Simulation summary

MGGAC gives trigonal InAlPAs (space group #156) (+1.5% uniaxial strain parallel to [1-100]) a me* of 0.41 m0. r²SCAN+D3(BJ) predicts that β-tetrathiafulvalene (C6H4S4) (external pressure of 0.5 GPa) has a longest C–neighbour distance in the first coordination sphere of 1.352 Å and a volume change of -3.762 %. r²SCAN gives trigonal Mn3Fe2Pd (space group #156) (remark: not the ground state) a computed bandgap of 0.0 eV. TPSS gives CsGeSb (space group P63mc) a harmonic mean of the directional hole effective masses of 0.210 m0. PBEsol gives trigonal BaCdO2 (space group #152) an E_form of -1.9 eV/atom. PBEsol predicts that V2TaC2 (space group C2/c) has a computed bandgap of 0.0 eV. LDA gives rhombohedral ordered Al0.5In0.5S (space group #160) a minimum optical phonon frequency ω_min at the Γ point (imaginary modes negative) of 43.24 cm⁻¹. r²SCAN predicts that PtFe6Ni7 (space group P4/mmm) (at 4.5 GPa) has a volume per atom of 11 A^3/atom. r²SCAN+D3(BJ) predicts that monoclinic C26H12Br4FeO2S12 (space group #15) has a volume per atom of 15 A^3/atom. Experiment gives it a volume of 15.47 Å³/atom (296 K, diffraction). PBEsol predicts that cubic HfRu3C (space group #221) (biaxial ε∥ = -1.6%, (110) plane) has a volume per atom of 13 A^3/atom. EAM (force field) gives cubic PtCu (space group #198) a volume per atom of 13 A^3/atom. PET-OMat-S (machine-learned potential) predicts that Ba2AlSiP (space group P21/m) has a shear modulus (VRH average) of 15.47 GPa, an isotropic Young's modulus in the Voigt–Reuss–Hill (VRH) scheme of 38.99 GPa, a Hill-averaged Poisson ratio of 0.260, a vL (polycrystal) of 3.627 km/s, a polycrystalline shear wave velocity of 2.066 km/s and a ΘD (elastic) of 213.1 K. r²SCAN+D3(BJ) predicts that Ti3S2SeTe3 (space group R3) has an E_form of -1.2 eV/atom. HSE06 gives rhombohedral ordered Hg0.2Zn0.8Te (space group #160) (+1% uniaxial strain parallel to [0001]) a computed bandgap of 1.2 eV. r²SCAN+D4 gives SiS2 (space group P63/mmc) a volume per atom of 18 A^3/atom. Experimentally, SiS2 (I-42d) has a volume of 21.34 Å³/atom (diffraction). r²SCAN predicts that monoclinic SnGeSi4C4 (space group #8) (biaxial ε∥ = -3.6%, (010) plane) has a longest Ge–neighbour distance in the first coordination sphere of 2.251 Å and a (010) out-of-plane strain of 2.411 %.